Computed values

We ran PBEsol on LaScO$_{3}$ [P$\bar{6}$m2] and found that its long-wavelength index of refraction (isotropic average) is 2.001. In the lab, LaScO3 (Pnma) shows a refractive index of 2.15 (film, ellipsometry at 400 nm).
We ran PBEsol on AgBS$_{2}$ [P2$_{1}$] and found that its long-wavelength index of refraction (isotropic average) is 2.784.
When InAlO$_{3}$ [R$\bar{3}$] is calculated with PBEsol, the long-wavelength index of refraction (isotropic average) is 2.032 and the optical anisotropy Δn (n$_{e}$ − n$_{o}$) is 0.020.
We ran PBEsol on Ba2CaSe3 [P-3m1] and found that its long-wavelength index of refraction (isotropic average) is 2.391 and its optical anisotropy Δn (n$_{e}$ − n$_{o}$) is 0.018.
We ran PBEsol on ordered CaGaAlSe$_{1.5}$S$_{2.5}$ [P1] and found that its long-wavelength index of refraction (isotropic average) is 2.395.
When ordered Ga$_{0.5}$Al$_{0.5}$N [P4/mmm] (+3% [100] uniaxial strain) is calculated with PBEsol, the long-wavelength index of refraction (isotropic average) is 2.581.
We ran PBEsol on Mg3Cd4S5Se2 [R3m] and found that its long-wavelength index of refraction (isotropic average) is 2.339.
When SrGeN$_{2}$ [I$\bar{4}$2d] is calculated with PBEsol, the long-wavelength index of refraction (isotropic average) is 2.408 and the optical anisotropy Δn (n$_{e}$ − n$_{o}$) is -0.117.
When CaMg$_{2}$P$_{2}$ [P$\bar{3}$m1] is calculated with PBEsol, the long-wavelength index of refraction (isotropic average) is 2.859 and the optical anisotropy Δn (n$_{e}$ − n$_{o}$) is 0.066.
We ran PBEsol on Ca$_{2}$MgS$_{3}$ [P$\bar{3}$m1] and found that its long-wavelength index of refraction (isotropic average) is 2.317 and its optical anisotropy Δn (n$_{e}$ − n$_{o}$) is 0.006.
We ran PBEsol on Cs$_{2}$CaMgAs$_{2}$ [P$\bar{4}$m2] and found that its long-wavelength index of refraction (isotropic average) is 2.622.
When ordered Sr$_{0.5}$Ca$_{0.5}$O [I4$_{1}$/amd] is calculated with PBEsol, the long-wavelength index of refraction (isotropic average) is 1.969 and the optical anisotropy Δn (n$_{e}$ − n$_{o}$) is 0.001.